Simulation summary

r2SCAN+rVV10 gives KLaFeTaO6 (P4mm) (remark: not the ground state) a net magnetic moment of 0.47 μB/atom.

GGA-PBEsol predicts that FeCo7 (P-6m2, hexagonal) (under biaxial strain of +0.8% in the (0001) plane) has a calculated band gap of 0.00 eV.

Measurements on GaP (P63mc) find a band gap of 2.19 eV (nanostructure, film, 10 K, photoluminescence excitation). PBE+D3 gives wurtzite gallium monophosphide (P63mc, hexagonal) a calculated smallest direct gap of 1.367 eV.

BLYP predicts that CaBi2Pb (P4/mmm, tetragonal) has a formation energy of -0.36 eV/atom.